alpha-magnesium antimonide, -0.8% uniaxial strain along [0001] by PET-OMat-S (machine-learned potential) -> atomic volume 26.4 Å^3/atom [lab value: unstrained Mg3Sb2 (P-3m1): volume = 26.18 Å³/atom (diffraction)]
Cd4Zn2SeTe5 (space group Pmm2) by PET-MAD-S 1.6 (machine-learned potential) -> atomic volume 31.8 Å^3/atom
CdHgTe2 (space group P-4m2) by PBE -> atomic volume 36.3 Å^3/atom
Cd3CTe (space group Pmmm) by PBE -> atomic volume 23.4 Å^3/atom
indium nitride (InN) (space group P6_3/mmc) by PBEsol -> atomic volume 12.9 Å^3/atom [lab value: InN (P63mc): volume = 15.39 Å³/atom (diffraction)]
WC-type VN (space group P-6m2), +2% uniaxial strain along [1-100] by PBEsol -> atomic volume 8.5 Å^3/atom [lab value: unstrained VN (Fm-3m): volume = 8.79 Å³/atom (diffraction)]
TiHfSi2 (space group Cmmm) by LDA -> atomic volume 15.3 Å^3/atom
NiCoLa2S6 (space group R-3) by PBE -> atomic volume 18.8 Å^3/atom
Ga9Ni3Ho2 (space group Cmcm) by PBE -> atomic volume 16.1 Å^3/atom
VSnS3Se (space group P3m1), -2.4% uniaxial strain along [1-100] by PBE+D3(BJ) -> atomic volume 20.4 Å^3/atom
AlCuAgPt (space group F-43m) by MS2 -> atomic volume 14.4 Å^3/atom
Ga5N2P2As (space group R3m) by PBE -> atomic volume 17.7 Å^3/atom
germanium monosulfide (GeS) (space group R3m) by rev-vdW-DF2 -> atomic volume 20.4 Å^3/atom [lab value: GeS (Pnma): volume = 20.48 Å³/atom (diffraction)]
Ni8PtFe3 (space group Pmmm) by PBEsol -> atomic volume 11.0 Å^3/atom
Ni3Tb3As4 (space group I-43d) by PBE -> atomic volume 18.6 Å^3/atom
Ru2LaSi2 (space group I4/mmm) by r2SCAN -> atomic volume 17.9 Å^3/atom
europium selenide (EuSe) (space group Fm-3m) by MACE-MPA-0 (machine-learned potential) -> atomic volume 28.7 Å^3/atom [lab value: volume = 29.66 Å³/atom (diffraction)]
orthorhombic lanthanum tantalate by PBE -> atomic volume 14.1 Å^3/atom [lab value: volume = 13.72 Å³/atom (diffraction)]
SnHfS4 (space group I4_1/a) by PBE -> atomic volume 21.3 Å^3/atom
1T-tantalum diselenide, -2.25% biaxial strain in the (0001) plane by rev-vdW-DF2 -> atomic volume 21.7 Å^3/atom [lab value: unstrained TaSe2 (P63/mmc): volume = 21.75 Å³/atom (diffraction)]
Ruddlesden-Popper strontium orthostannate (space group I4/mmm), +1.6% biaxial strain in the (110) plane by rigid-ion Morse (force field) -> atomic volume 15.3 Å^3/atom
AgTaO3 (space group Pm-3m) by PBEsol -> atomic volume 12.4 Å^3/atom [lab value: AgTaO3 (R3c): volume = 12.10 Å³/atom (diffraction)]
tungsten trisulfide (WS3) (space group Pm-3m) by PBEsol -> atomic volume 24.9 Å^3/atom
InGaPAs (space group R3m), +3.6% biaxial strain in the (0001) plane by MACE-MPA-0 (machine-learned potential) -> atomic volume 26.6 Å^3/atom
Ag2CsSbTe4 (space group I-42m) by LDA -> atomic volume 35.2 Å^3/atom
NbW3 (space group Ama2) by r2SCAN -> atomic volume 16.7 Å^3/atom
Zn5V4 (space group I4/mmm), +0.8% biaxial strain in the (001) plane by MACE-MPA-0 (machine-learned potential) -> atomic volume 14.0 Å^3/atom [lab value: unstrained Zn5V4 (I4/mmm): volume = 14.22 Å³/atom (diffraction)]
CoMo2 (space group Fm-3m), at 16 GPa by rev-vdW-DF2 -> atomic volume 14.5 Å^3/atom
In3GaP2As2 (space group Pmm2) by PBEsol -> atomic volume 25.3 Å^3/atom
Ga5AlAs5Bi (space group P3m1) by GFN1-xTB (tight binding) -> atomic volume 25.7 Å^3/atom
LiKTe2 (space group P6_3/mmc) by PBE+D4 -> atomic volume 33.6 Å^3/atom
gold (Au) (space group Fm-3m) by revTPSS -> atomic volume 17.0 Å^3/atom [lab value: volume = 16.88 Å³/atom (293 K, diffraction)]